First-principles data

Sb2Se2Te [R-3m], +1% biaxial strain in the (0001) plane; PBE+D3(BJ) (remark: without LO-TO splitting); ω_max(Γ): 188 1/cm
SmNi2Si3 [P6/mmm]; PET-OMat-S (machine-learned potential); incompressibility: 130 GPa
Al₃Ga₂N₆Y [No. 8]; MACE-MPA-0 (machine-learned potential); volume: 12.0 Å³ per atom
N₂S₂Sc₂Zr [No. 187], on the lattice of In2ZrN2S2; PBE (remark: without LO-TO splitting); ω_max(Γ): 580 1/cm
CaSn [No. 63], +1% uniaxial strain along [001]; PET-OMat-S (machine-learned potential); volume: 30.9 Å³ per atom
cuprite-type Ag₂O; r²SCAN (remark: without LO-TO splitting); ω_max(Γ): 550 1/cm [measured: highest zone-centre phonon 540 cm⁻¹ (powder, 300 K, far-infrared absorption)]
W3MoTe8 [P-6m2]; rVV10; formation enthalpy: -0.02 eV/atom
Cl₂NiO₂Sn, atomically thin sheet; HSEsol (remark: doubtful); electron affinity: 4.05 eV
HfSe₄Sn [No. 10]; LDA (remark: doubtful: it includes the strain energy of another functional's geometry); formation enthalpy: -0.81 eV/atom
Zr2SnPtSe8, sheet, -0.8% uniaxial strain along a shortest lattice vector; PET-OMat-S (machine-learned potential); total energy per atom referenced to zero strain: 0.383 meV atom⁻¹; σ_2D (uniaxial, tensile positive): -0.359 N/m
Cu₂InO₄Sc [No. 162]; PBEsol; m_e*: 0.63 m₀
HfN₂W [No. 187], +4.5% biaxial strain in the (0001) plane; LAK; mean density of states in a window of roughly ±0.2 eV centred on E_F: 0.352 states/eV per atom; average electron speed at the Fermi level: 3.474 10⁵ m/s
Ti2OTeCl2 [Pmm2]; PBE (remark: doubtful: it includes the strain energy of another functional's geometry); formation enthalpy: -1.49 eV/atom
Ga₃InO₆ [No. 8], +2.4% biaxial strain in the (100) plane; PBE; m_e*: 0.18 m₀
AlGaS₃ [No. 148]; r²SCAN; harmonic average of the effective mass of holes over crystal directions: 0.631 m₀
S₅Se₃Sn₄ [No. 156]; PET-OMat-S+D3(BJ) (machine-learned potential); volume: 23.8 Å³ per atom